At the WC level, wurtzite boron phosphide shows a mean atomic volume of 11.7 Å^3/atom. When BP (F-43m) is measured, the volume is 11.68 Å³/atom (diffraction).
At the SevenNet-0 (machine-learned potential) level, trigonal BaAlGeH [#156] (+1.6% [0001] uniaxial strain) shows a mean atomic volume of 22.3 Å^3/atom. In the lab, unstrained BaAlGeH (P3m1) shows a volume of 21.32 Å³/atom (300 K, diffraction).
According to optB86b-vdW, hexagonal HfWRuC [#187] has a DOS within ~0.2 eV of E_F of 0.490 states/eV per atom.
According to LDA, trigonal InAlP2 [#156] has a mean atomic volume of 22.4 Å^3/atom.
At the PBE level, NiAs-type vanadium phosphide shows a DOS within ~0.2 eV of E_F of 0.647 states/eV per atom.
At the revPBE level, ReB2-type osmium diboride shows a DOS within ~0.2 eV of E_F of 0.328 states/eV per atom.
According to PBEsol, tetragonal TaAgCuAl [#99] has a mean atomic volume of 14.9 Å^3/atom.
At the PET-OMat-S (machine-learned potential) level, tetragonal NbRuRhAl [#99] shows an isotropic shear modulus μ (Hill approximation) of 72.29 GPa, an E_Hill of 194.1 GPa, an elastic tensor component C11 of 276.1 GPa, an elastic tensor component C12 of 152.4 GPa, an elastic tensor component C13 of 180.8 GPa and an elastic tensor component C33 of 271.3 GPa.
According to HSE06, trigonal TiSiC2 [#156] (+1% [0001] uniaxial strain) has a calculated lowest direct bandgap of 1.731 eV.
According to HSE06@PBE, cubic boron nitride [#216] (+3.6% [001] uniaxial strain) has a calculated lowest direct bandgap of 10.25 eV. In the lab, BN (hexagonal (layered), P63/mmc) shows a smallest direct gap of 6.42 eV (film, 300 K, photocurrent excitation spectroscopy).
At the r²SCAN level, trigonal TaNb2C3 [#164] (remark: without LO-TO splitting) shows a highest-frequency Γ mode without LO–TO splitting of 656 cm-1.
According to PET-OMAD-S (machine-learned potential), NaCl-type lithium hydride has a mean atomic volume of 7.8 Å^3/atom. In the lab, it shows a volume of 8.45 Å³/atom (diffraction).
At the PBEsol level, CoTi3 [P4/mmm] shows a B_0 of 144 GPa.
According to PBE, B2 AuZn (remark: without LO-TO splitting) has a highest-frequency Γ mode without LO–TO splitting of 153 cm-1.
At the PBEsol level, β-lithium aluminide [#227] shows an EPC constant λ of 0.284 and an electronic mean free path at T = 300 K of 12.17 nm.
According to r²SCAN, rhombohedral AlBN2 [#160] (biaxially strained by +0.8% in the (0001) plane) has a calculated VBM–CBM gap of 3.74 eV.